[PBEsol] LiSbS (space group P21/m), (010) surface, 10.9 Å film (remark: doubtful: the cells may differ in a second way, such as a distortion that only some of them made, so their differences needn't come from the stated change): surface energy = 0.52 J m⁻²
[r2SCAN] Ta5Nb3N12 (space group Pm) (remark: doubtful: the cells may differ in a second way, such as a distortion that only some of them made, so their differences needn't come from the stated change): D(E) averaged from about 0.4 eV below to about 0.4 eV above E_F = 0.236 states/eV per atom, ΔE_mix vs. Pnma Ta2N3 and Pnma Nb2N3 = -7.477 meV atom⁻¹
[LDA] Bi2PbS4 (space group No. 166), isolated sheet, 1 layer: electron affinity (EA) = 5.48 eV
[HSE06] silver antimony disulfide (space group No. 13): calculated smallest valence-to-conduction band gap at the same k-point = 1.410 eV; vs experiment: AgSbS2 (miargyrite, monoclinic, Cc): band gap = 1.72 eV (powder, diffuse reflectance spectroscopy)